DFT results

DFT-HSE06 gives molybdenum difluoride dioxide (MoO2F2) (space group Cmcm, orthorhombic) a calculated E_gap of 4.4 eV.
r²SCAN+D4 gives ScHI2 (space group R3m) an atomic volume of 24 Å^3/atom.
r²SCAN+rVV10 with independent particles and r²SCAN+rVV10's gap, where absorption reaches 1 per μm gives Ag2BaS2 (space group R-3m, rhombohedral) (remark: by direct transitions alone, 0.19 eV above the indirect gap) a threshold energy hν for an absorption coefficient of 1 per micron of 1.32 eV.
DFT-HSE06 predicts that CuTlSe (space group Pnma, orthorhombic) has a calculated smallest direct band-gap energy E_g,dir of 1.02 eV and a calculated density of 7.97 g/cm3.
DFT-r2SCAN predicts that Cd3Th (space group Pm-3m, cubic) has an atomic volume of 26 Å^3/atom.
DFT-r2SCAN gives TiAsTe (space group Immm, orthorhombic) a line resistivity at 8 nm linewidth and 300 K (square cross-section, r2SCAN) of 88.0 μΩ·cm.
DFT-r2SCAN gives LaPd3Si2 (space group P6/mmm) a total magnetic moment per atom of 0.0 μB/atom.
DFT-PBEsol gives PdOsAs4 (space group Fdd2, orthorhombic) a calculated smallest direct band-gap energy E_g,dir of 0.49 eV.
DFT-PBEsol gives ReLu4Te2 (space group I4/mcm, tetragonal) a total magnetic moment per atom of 0.0 μB/atom.
In experiments on NaOH (P21/m), the volume is 10.98 Å³/atom (diffraction). DFT-HSE06 gives sodium hydroxide (NaOH) (space group Pbcm, orthorhombic) an atomic volume of 10 Å^3/atom.
DFT-PBEsol gives potassium cyanate (KOCN) (space group Pnma, orthorhombic) a total magnetic moment per atom of 0.0 μB/atom.
DFT-r2SCAN predicts that Cu3PtH (space group Pm-3m, cubic) has a calculated E_gap of 0.0 eV.